Simulation summary

alpha-PbO2-type GeO₂ [Pbcn] (-1% biaxial strain parallel to (010)) was studied in HSE06 hybrid DFT, where its cell length a equals 4.264 Å, its lattice parameter b equals 5.359 Å, its c-axis length equals 4.713 Å, its crystal density equals 6.452 g cm⁻³, its average distance from each atom to its closest neighbor equals 1.855 Å and its shortest Ge–neighbor distance in the first coordination shell equals 1.855 Å. Experiment gives unstrained GeO2 (tetragonal, P42/mnm) a density of 6.28 g/cm³ (single crystal).
paramelaconite (Cu₄O₃) (+1.5% axial strain in the [100] direction) was studied in HSE06 hybrid DFT, where its highest spin magnetic moment among all atomic sites equals 0.725 μB. In experiments on unstrained Cu4O3 (I41/amd), the ordered moment is 0.46 μB (single crystal, for Cu, single-crystal neutron diffraction).
Cu₃Ge [Pm3̄m] was studied in GGA-PBEsol, where its density of states within about 0.2 eV of the Fermi energy equals 0.310 states/eV per atom and its average electron speed at the Fermi level equals 9.869 10⁵ m/s.
Within r2SCAN meta-GGA, Al₃Y₃AgCuHg [P6̄] is found to have a crystal density of 6.366 g cm⁻³, an average distance from each atom to its closest neighbor of 2.783 Å, a cell length a of 7.261 Å, a c-axis length of 4.111 Å and a Hg-site bond length averaged over the 9 nearest neighbours of 2.998 Å.